Simulation summary

At the HSE06 level, BiInNi3 (space group Pnma, #62) shows a net spin moment of 0.04 μB per atom.
According to r2SCAN, Ru2PrSi2 (space group Fddd, #70) (remark: 4f moments left out) has a net spin moment of 0.00 μB per atom. In the lab, Ru2PrSi2 (I4/mmm) shows a net moment of 0.54 μB/atom (by magnetisation measurements, on a single crystal).
At the r2SCAN level, TiWCrCo3SnGe2 (space group Pmn21) shows a net spin moment of 0.00 μB per atom.
At the r2SCAN level, Co3NiPt5 (space group C2) shows a net spin moment of 0.96 μB per atom.